First-principles data

| Formula | Symmetry | Case | Method | Remark | Result | measured |
|---|---|---|---|---|---|---|
| ZrTe$_{2}$ (zirconium ditelluride) | P$\bar{3}$m1 | +1.5% biaxial strain in the (0001) plane | PBE+D3(BJ) | without LO-TO splitting | ω$_{max}$(Γ) 220 cm⁻¹ | - |
| Al$_{6}$N$_{5}$P | P3m1 | +1% biaxial strain in the (0001) plane | PBE | - | computed bandgap energy 0.00 eV | - |
| ScVH2 | Pmmm | - | PET-MAD-S 1.6 (machine-learned potential) | - | G$_{H}$ 46.37 GPa; Hill-averaged Young's modulus 121.6 GPa; Poisson's ratio (Hill) 0.311; longitudinal sound speed in the polycrystalline material 6.544 km/s; isotropic aggregate V$_{S}$ 3.428 km/s; θ$_{D}$ from the mean sound velocity 524.6 K | - |
| SnGeSi2O8 | Imm2 | -1% biaxial strain in the (001) plane | rigid-ion Morse (force field) | - | elastic strain energy 2.629 meV/atom; average in-plane stress (tensile positive) -4.452 GPa | - |
| AlB2-type tantalum diboride | P6/mmm | - | r2SCAN+rVV10 | - | incompressibility 319 GPa | bulk modulus = 336.3 GPa (AlB2-type hexagonal, powder, equation of state from high-pressure X-ray diffraction) |
| Cd$_{5}$S$_{4}$Se | R3m | at 2 GPa | mBJ | - | computed bandgap energy 2.13 eV | - |
| cubic perovskite silver tantalate | - | - | PBE | - | hole effective mass m$_{h}$* harmonically averaged over directions 1.701 m0 | - |
| GaAlNSb | P$\bar{6}$m2 | - | RPBE | - | average volume per atom 21.6 Å³ per atom | - |
| calcite-type zinc carbonate | - | - | MACE-MPA-0 (machine-learned potential) | without LO-TO splitting | ω$_{max}$(Γ) 1362 cm⁻¹ | highest zone-centre phonon = 1408 cm⁻¹ (powder, Raman) |
| B$_{4}$N$_{3}$P | Amm2 | - | r2SCAN+rVV10 | doubtful | electron effective mass m* 0.72 m0 | - |
| Hf$_{3}$CN$_{2}$ | P6$_{3}$22 | - | PBEsol | - | electronic DOS in a window of about ±0.4 eV centered on the Fermi energy 0.274 states/eV per atom | - |
| Ti3CN2 | C2/m | C2/m order | LDA | - | electronic DOS in a window of about ±0.4 eV centered on the Fermi energy 0.348 states/eV per atom | - |
| InAlO$_{3}$ | R3m | - | PBEsol | doubtful | hole effective mass m$_{h}$* harmonically averaged over directions 1.462 m0 | - |
| NiAs-type molybdenum mononitride | P6$_{3}$/mmc | +3% uniaxial strain along [1-100] | LDA | - | electronic DOS in a window of about ±0.2 eV centered on the Fermi energy 0.485 states/eV per atom; Fermi-surface average of v$_{F}$ 6.676 10⁵ m/s | - |
| VSnSSe$_{3}$ | P3m1 | on the lattice of VPtSSe3 | rev-vdW-DF2 | - | magnetization M 0.20 Bohr magnetons per atom | - |
| ZrTiC | R3m | - | vdW-DF | - | electronic DOS in a window of about ±0.2 eV centered on the Fermi energy 0.584 states/eV per atom; Fermi-surface average of v$_{F}$ 3.087 10⁵ m/s | - |
| A15 Nb3Sn | Pm-3n | at 6 GPa | PBE | - | electronic DOS in a window of about ±0.2 eV centered on the Fermi energy 1.408 states/eV per atom | - |
| LaB$_{6}$ (lanthanum hexaboride) | Pm$\bar{3}$m | - | optB88-vdW | - | incompressibility 173 GPa | bulk modulus = 163.2 GPa (single crystal, 300 K, derived from measured elastic constants, sound velocity) |
| In$_{8}$P$_{3}$As$_{5}$ | Amm2 | Amm2 order with 54% unlike pairs | PBEsol | - | formation energy from the elements -0.19 eV per atom | - |
| AsSbSeTe$_{2}$ | - | freestanding sheet, +1.5% biaxial strain in its plane | HSE06 | - | electron affinity χ 4.48 eV | - |
| PbZnSSe | P3m1 | - | revPBE | - | electron effective mass m* 0.40 m0 | - |
| Cu$_{3}$Ge (copper germanide) | P$\bar{6}$m2 | +0.75% biaxial strain in the (0001) plane | PBEsol | - | electronic DOS in a window of about ±0.2 eV centered on the Fermi energy 0.287 states/eV per atom; Fermi-surface average of v$_{F}$ 9.793 10⁵ m/s; average in-plane stress (tensile positive) 1.501 GPa | - |
| CuGaTi$_{2}$O$_{6}$ | R3 | -0.8% uniaxial strain along [1-100] | PBE | - | elastic strain energy 0.453 meV/atom; uniaxial stress (+ tensile, − compressive) -1.586 GPa | - |
| CoNiAl | P3m1 | -0.75% biaxial strain in the (10-10) plane | MACE-MPA-0 (machine-learned potential) | - | average volume per atom 11.8 Å³ per atom | - |
| BaB$_{2}$C$_{6}$ | Amm2 | - | r2SCAN | - | computed minimum vertical band gap 0.771 eV | - |
| wurtzite BeO | P63mc | -1.6% uniaxial strain along [0001] | PBEsol | - | computed bandgap energy 7.51 eV | unstrained BeO (wurtzite, P63mc): band gap = 10.6 eV |
| Cd$_{3}$SSe$_{2}$ | I$\bar{4}$m2 | - | PBE | - | elastic stiffness constant C$_{33}$ 59.79 GPa; elastic stiffness constant C$_{44}$ 22.37 GPa; Poisson's ratio (Hill) 0.352; longitudinal sound speed in the polycrystalline material 3.683 km/s; isotropic aggregate V$_{S}$ 1.759 km/s; θ$_{D}$ from the mean sound velocity 192.3 K | - |
| chalcopyrite zinc tin arsenide | - | at 1.5 GPa | revPBE | - | average volume per atom 26.9 Å³ per atom | ZnSnAs2 (I-42d) at ambient pressure: volume = 25.04 Å³/atom (diffraction) |
| Co$_{3}$S$_{4}$ (tricobalt tetrasulfide) | Fd$\bar{3}$m | - | PBEsol | - | average volume per atom 13.7 Å³ per atom | volume = 14.91 Å³/atom (diffraction) |
| CdZrNi$_{2}$In | Cmmm | -1% uniaxial strain along [001] | PBEsol | - | lattice parameter along the a axis 9.561 Å; lattice parameter b 9.894 Å; unit cell dimension c 3.506 Å; mass per unit volume 8.729 g/cm³; average distance from each atom to its closest neighbor 2.575 Å; shortest Cd–neighbor distance in the first coordination shell 2.695 Å | - |
| YFe$_{3}$ | R$\bar{3}$m | - | SevenNet-l3i5 (machine-learned potential) | - | average volume per atom 15.4 Å³ per atom | - |
| BaSrTi$_{2}$O$_{6}$ (BST50) | Fm$\bar{3}$m | - | GW (G₀W₀@PBE) | - | computed minimum vertical band gap 3.270 eV | BaSrTi2O6 (alloy, Pm-3m): smallest direct gap = 3.96 eV (film, optical transmittance) |